{"compound": "CuAu-I GaAlAs2", "system": "-2.25% biaxial strain in the (100) plane", "method": "r²SCAN", "lowest optical phonon at the zone centre (negative if imaginary) [cm⁻¹]": 88.85, "mean lattice thermal conductivity at 300 K [W/(m K)]": 46.37, "lattice thermal conductivity across the c axis at 300 K [W/(m K)]": 48.35, "lattice thermal conductivity along the c axis at 300 K [W/(m K)]": 42.41, "mean lattice thermal conductivity at 300 K with a single isotope of each element [W/(m K)]": 47.17, "experimental value": "unstrained Al0.5Ga0.5As (alloy, F-43m): thermal conductivity = 11 W/(m K) (alloy)"}
{"compound": "AgCu2I4", "space_group": "I-4, no. 82", "method": "GFN1-xTB (tight binding)", "remark": "without LO-TO splitting", "highest zone-center phonon [cm-1]": 194}
{"compound": "GeSi5C6", "space_group": "C222", "method": "PET-OMAD-S (machine-learned potential)", "elastic Debye temperature [K]": 1001}
{"compound": "Hf2AgCu", "space_group": "P4/mmm, no. 123", "method": "rMS-RPBEl", "density of states within about 0.2 eV of the Fermi level [states/eV per atom]": 1.023, "mean Fermi velocity [10⁵ m/s]": 4.224}
{"compound": "MgCdZnSe3", "space_group": "P3m1, no. 156", "method": "GGA-PBEsol", "elastic Debye temperature [K]": 220.5}
{"compound": "MnCo7", "space_group": "P4/mmm, no. 123", "method": "GGA-PBEsol", "magnetic moment [μB/atom]": 1.20}
{"compound": "PbCd5Te3S3", "space_group": "P1, no. 1", "method": "r²SCAN", "electron effective mass [m_e]": 0.20}
{"compound": "chalcopyrite AgAlSe2", "space_group": "I-42d", "method": "HSE", "theoretical band gap [eV]": 2.33, "experimental value": "band gap = 2.55 eV"}
{"compound": "TiZrTaSe6", "space_group": "P3m1", "system": "+1.5% biaxial strain in the (0001) plane, other dimensions held", "method": "rVV10", "remark": "without LO-TO splitting", "highest zone-center phonon [cm-1]": 266}
{"compound": "V4ZnGeC2", "space_group": "P-6m2, no. 187", "method": "GGA-PBEsol", "remark": "without LO-TO splitting", "highest zone-center phonon [cm-1]": 726}
{"compound": "NaYIn2I6", "space_group": "R3, no. 146", "method": "GGA-PBEsol", "volume [Å³/atom]": 41.1}
{"compound": "MgGeSb2O8", "space_group": "C2/m", "method": "GGA-PBEsol", "formation energy [eV/atom]": -1.51}